First-principles data

## AlSr11Sb9 in Iba2, orthorhombic
r2SCAN+rVV10 results
mean atomic volume: 34 Å³ per atom

## V2ZnO4 in P1, triclinic
r2SCAN+U results
mean atomic volume: 11 Å³ per atom
observed: V2ZnO4 (Fd-3m): volume 10.62 Å³/atom (diffraction)